Simulation summary

GW (G0W0 from LDA) gives ordered SnS1.5Se0.5 (P3m1, No. 156) (under an applied pressure of 2 GPa) a computed bandgap of 0.77 eV.

PBE predicts that Ga3 N4 Y1 (Pm, No. 6) (lattice fixed to that of InGa3N4) has an εs of 12.0.

PBEsol predicts that Au2 Th1 (P6/mmm, No. 191) (under an applied pressure of 4.5 GPa) has an average volume per atom of 21.1 Å^3/atom. As measured, Au2 Th1 (P6/mmm) at ambient pressure has a volume of 22.25 Å³/atom (diffraction).

GFN1-xTB (tight binding) predicts that Al3 As2 P1 (Imm2, No. 44) has a lowest zone-center optical phonon frequency (negative if imaginary) of 67.67 cm-1.